When KLaSnTiO6 (F-43m, #216) is calculated with GGA-PBEsol, the calculated smallest direct gap is 2.998 eV.
We ran GGA-PBEsol on Hf3NiSi4 (Pm) (at 7.5 GPa) and found that its calculated band gap is 0.00 eV.
When Li8HfO6 (R-3, #148) (+3% [0001] uniaxial strain) is calculated with GGA-PBE, the volume is 9.1 Å³/atom.
When InSc2N3 (P-3m1, #164) is calculated with MACE-MPA-0+D3(BJ) (machine-learned potential), the formation energy is -1.35 eV/atom.
When LuInAl2As4 (P4/mmm, #123) is calculated with LAK, the density of states within about 0.2 eV of the Fermi level is 0.283 states/eV per atom.
When CaFCl (P4/nmm, #129) is calculated with DFT-LDA, the calculated smallest direct gap is 5.329 eV.
We ran GGA-PBEsol on Zr4CN3 (R-3m) (-2.4% biaxial strain in the (0001) plane) and found that its lattice constant a is 3.165 Å, its lattice constant c is 32.34 Å, its density is 7.437 g/cm³, its mean distance to the nearest neighbour is 2.262 Å, its shortest distance from N to its first shell of neighbours is 2.256 Å and its longest distance from N to its first shell of neighbours is 2.298 Å.
We ran PW91 on wurtzite CdSe (P63mc) (remark: without LO-TO splitting) and found that its highest zone-center phonon frequency is 175 cm-1.
We ran r²SCAN on CdHgSe2 (P4/mmm, #123) (initialized in the P4/mmm phase) and found that its formation energy is -0.37 eV/atom.
We ran GGA-PBE on Mn3AlC (Pm-3m, #221) and found that its density is 6.168 g/cm³, its mean distance to the nearest neighbour is 2.057 Å, its lattice constant a is 3.800 Å and its mean distance from the Al site to its 12 nearest neighbours is 2.687 Å. Experimentally, it has a = 3.872 Å (E2_1).
When Na2MgZnAs2 (P-4m2, #115) is calculated with HSE06@PBE, the calculated band gap is 1.31 eV.
We ran MACE-MPA-0 (machine-learned potential) on MoN (P63/mmc, #194) ((0001) plane strained biaxially by +1%) and found that its volume is 10.1 Å³/atom. In experiments on unstrained MoN (P63mc), the volume is 10.01 Å³/atom (diffraction).
When CsCaHfNbO6 (F-43m, #216) is calculated with GW (G₀W₀@PBE), the calculated smallest direct gap is 3.803 eV.
We ran MACE-MPA-0 (machine-learned potential) on Mg2Zn3O5 (Imm2) (-4.5% uniaxial strain along [100]) and found that its energy relative to the unstrained cell is 10.62 meV/atom and its uniaxial stress, positive in tension is -6.218 GPa.
When a two-dimensional crystal of NbSe2 (uniaxial ΔL/L_0 = +1.2% along the in-plane direction orthogonal to a shortest lattice vector) is calculated with GFN1-xTB (tight binding), the density of states within about 0.2 eV of the Fermi level is 1.160 states/eV per atom, the energy relative to the unstrained cell is -20.16 meV/atom and the uniaxial stress, positive in tension is -1.276 N/m.
When CsPbI2Br perovskite (P4/mmm, #123) is calculated with GGA-PBEsol (remark: doubtful), the energy relative to the Pmmm structure is -11.61 meV/atom.